Computed values

Formula	Symmetry	System	Theory	Remark	Result	measured
ordered Cs$_{0.5}$Rb$_{0.5}$GeCl$_{3}$	Pm	-0.8% uniaxial strain along [100]	HSE06 hybrid DFT	-	theoretical smallest direct gap 4.654 eV	-
S5 Se1 Sn6	P2/m	-	GGA-PBEsol	-	energy of formation -0.46 eV per atom	-
PbSrPt2O6	P-6m2	-	DFT-LDA	doubtful: it includes the strain energy of another functional's geometry	energy of formation -1.31 eV per atom	-
Ga1 Ge2 Sc1 Se5	P3m1	-	DFT-LDA	doubtful	density of states within about 0.2 eV of the Fermi level 0.104 states/eV per atom	-
rock-salt LiCl	Fm-3m	+4.5% biaxial strain in the (110) plane	PBE+D4	doubtful	hole mass (harmonic mean over directions) 1.157 m_e	-
Al1 Ga1 In1 P3	P3m1	on the lattice of InGaAlAs3	PET-MAD-S 1.6 (machine-learned potential)	-	shear modulus (Hill average) 38.28 GPa; Young's modulus (Hill average) 90.50 GPa; elastic constant C11 102.0 GPa; elastic constant C12 23.01 GPa; elastic constant C13 15.28 GPa; elastic constant C33 115.7 GPa	-
MoSnS2Se2	-	sheet	rev-vdW-DF2	-	energy of formation -0.32 eV per atom	-
Al4 Co1 Ga4 Gd2	P4/mmm	-	MACE-MPA-0 (machine-learned potential)	-	lowest optical phonon at the zone centre (negative if imaginary) 68.21 cm⁻¹	-
Mo1 N2 Nb1	P$\bar{6}$	-0.5% uniaxial strain along [11-20]	GGA-PBEsol	-	mean transverse strain 0.181 %	-
O8 Pb1 Si2 Sn1	Pmmm	-	GGA-PBE	-	volume 11.0 Å³ per atom	-
ordered CdS$_{0.5}$Se$_{0.5}$	P$\bar{4}$m2	-1.5% biaxial strain in the (001) plane	GGA-PBEsol	-	strain normal to the (001) plane 2.161 %	-
Ba1 K1 Nb1 O6 Ti1	F$\bar{4}$3m	-	GGA-PBEsol	without LO-TO splitting	top optical phonon 814 cm⁻¹	-
rutile hafnium oxide	-	-	SCAN	-	shear modulus (Hill average) 114.4 GPa; Young's modulus (Hill average) 296.3 GPa; elastic constant C11 303.8 GPa; elastic constant C12 211.1 GPa; elastic constant C13 164.0 GPa	HfO2 (P21/c): shear modulus = 109.2 GPa (powder, sonic resonance at room temperature), Young's modulus = 283.6 GPa (powder, sonic resonance at room temperature)
ordered Sn$_{0.25}$Ge$_{0.5}$Si$_{0.25}$O$_{2}$	Cmm2	+2% biaxial strain in the (001) plane	GGA-PBE	-	longest distance from O to its first shell of neighbours 2.316 Å; strain normal to the (001) plane -1.120 %	-
As1 Na3 Se4	I$\bar{4}$3m	-	PET-OMAD-S (machine-learned potential)	-	longitudinal speed of sound in a polycrystal 2.828 km/s; transverse speed of sound in a polycrystal 1.248 km/s; elastic Debye temperature 145.0 K	-
Cs2 Hf1 S3	P2$_{1}$/m	-	GGA-PBEsol	-	shortest distance from Hf to its first shell of neighbours 2.387 Å; longest distance from Hf to its first shell of neighbours 2.708 Å	-
W4Mn	R-3m	at 4.5 GPa	DFT-LDA	-	theoretical band gap 0.00 eV	-
Ge1 O7 Si1 Y2	Pm	+2% biaxial strain in the (001) plane	MACE-MPA-0 (machine-learned potential)	-	energy relative to the unstrained cell 6.502 meV/atom; mean in-plane stress, positive in tension 3.653 GPa	-
Ca5 Ni1 O15 V4	P$\bar{3}$m1	-	PBE+U	-	energy of formation -2.67 eV per atom	-
ordered CdSn$_{0.5}$Ge$_{0.5}$As$_{2}$	I$\bar{4}$	-	mBJ	-	theoretical band gap 0.44 eV	-
ordered Mg$_{0.5}$Zn$_{0.5}$O	R3m	-2.25% biaxial strain in the (10-10) plane	HSE06@PBE	-	theoretical band gap 3.46 eV	Mg0.5Zn0.5O (alloy): band gap = 4.5 eV (film)
Ba1 Nb2 O6 Pb1	P4/mmm	on the lattice of BaPbTi2O6	HSE06 hybrid DFT	-	theoretical band gap 0.00 eV	-
Fe2Co4PbSi	R-3m	+1% biaxial strain in the (0001) plane, other dimensions held	GGA-PBE	-	theoretical band gap 0.00 eV	-
Ga2 In1 O6 Y1	P$\bar{3}$m1	+3% biaxial strain in the (0001) plane	LAK	-	mean electron mass 0.34 electron masses	-
Ag1 S2 Sc1	R3m	-	PBE0	-	theoretical band gap 2.98 eV	-
Bi2 Sb1 Se3	P$\bar{3}$m1	-	DFT-LDA	-	energy of formation -0.17 eV per atom	-
HfTiGe2	P21/m	-	SevenNet-l3i5 (machine-learned potential)	without LO-TO splitting	top optical phonon 270 cm⁻¹	-
O6 Sr2 Te1 Zn1	C2/m	-	GGA-PBEsol	doubtful	hole mass (harmonic mean over directions) 1.203 m_e	-
In2 La1 O6 Sc1	P$\bar{3}$m1	-	MACE-MPA-0+D3(BJ) (machine-learned potential)	-	energy of formation -2.64 eV per atom	-
GeZrO4	P-4m2	-	SevenNet-0 (machine-learned potential)	without LO-TO splitting	top optical phonon 674 cm⁻¹	GeZrO4 (I41/a): highest zone-centre phonon = 802 cm⁻¹ (powder, Raman spectroscopy)
ordered Ta$_{0.5}$Nb$_{0.5}$Al$_{3}$	C2/m	C2/m order with 50% unlike pairs	r2SCAN+rVV10	-	density of states within about 0.4 eV of the Fermi level 0.133 states/eV per atom	-
C1 Cd1 S1 Si1	P3m1	-1.5% uniaxial strain along [0001], other dimensions held	GGA-PBE	without LO-TO splitting	top optical phonon 620 cm⁻¹	-